{"formula": "KYTe2(10-10) surface", "sg": "R-3m", "case": "film thickness 7.7 Å", "xc": "r²SCAN", "electron affinity [eV]": 3.89}
{"formula": "zinc-blende BeS", "sg": "F-43m", "case": "C substituting for Be, 1 in 27", "xc": "HSE06", "computed widest gap near the Fermi level [eV]": 1.781, "computed gap between filled and empty levels [eV]": 1.781, "observed": "undoped BeS (F-43m): band gap 5.5 eV"}
{"formula": "MgCu2Zn4(0001) surface", "sg": "R-3m", "case": "film thickness 12.4 Å", "xc": "HISS", "computed band gap [eV]": 0.00}
{"formula": "Pb4S3Se(001) surface", "sg": "Pmmn", "case": "film thickness 16.8 Å", "xc": "MS0", "remark": "doubtful: it includes the strain energy of another functional's geometry", "surface energy [J/m²]": 0.32}
{"formula": "RbLiZnO2(110) surface", "sg": "C2/m", "case": "film thickness 12.7 Å", "xc": "HSE06", "electron affinity [eV]": 1.17}
{"formula": "YGa2", "sg": "P6/mmm", "xc": "PBEsol", "volume [Å³ per atom]": 20.2, "observed": "volume 21.10 Å³/atom (diffraction)"}
{"formula": "CoCuInBi(110) surface", "sg": "Pmc2_1", "case": "film thickness 16.1 Å", "xc": "BEEF-vdW", "remark": "doubtful: it includes the strain energy of another functional's geometry", "surface energy [J/m²]": 0.58}
{"formula": "NiAgCu4(10-10) surface", "sg": "P-3m1", "case": "film thickness 4.5 Å", "xc": "HSE06", "remark": "doubtful", "work function [eV]": 4.24}
{"formula": "Tc2P3", "case": "(100)-oriented slab, approximately 10 Å thick, with Sb on the outermost P sites", "xc": "HSE06", "work function [eV]": 4.67}
{"formula": "K2MgSnTe4", "sg": "I-42m", "xc": "GW (G0W0@r2SCAN)", "computed band gap [eV]": 2.25}
{"formula": "Ca4Sn2N", "sg": "I4_1/amd", "case": "O_N, substitution level 1/4", "xc": "HSE12s", "density of states within about 0.4 eV of the Fermi level [states/eV per atom]": 0.405}
{"formula": "Ga6Al2Se5S3", "sg": "P3m1", "case": "P_S (site 2 of 3), substitution level 1/9", "xc": "RS-DDH", "remark": "doubtful", "computed widest gap near the Fermi level [eV]": 0.946}
{"formula": "RbK2Ag3C6", "sg": "C2/m", "xc": "MACE-MPA-0 (machine-learned potential)", "transverse speed of sound in a polycrystal [km/s]": 2.456, "elastic Debye temperature [K]": 276.3}
{"formula": "La3CoSn", "sg": "Pm-3m", "case": "Cu_Co, substitution level 1/8", "xc": "BLYP", "remark": "doubtful: it includes the strain energy of another functional's geometry", "substitution energy [eV]": 0.29}
{"formula": "ZnSiN2", "sg": "I-42d", "case": "Li substituting for Zn, 1 in 8", "xc": "TASK", "net spin moment of the cell [μB]": 0.995, "largest spin moment on one atom [μB]": 0.132}
{"formula": "1T-TiS2", "sg": "P-3m1", "case": "Zn_Ti, substitution level 1/9", "xc": "r²SCAN", "remark": "doubtful: it includes the strain energy of another functional's geometry", "substitution energy [eV]": 4.96}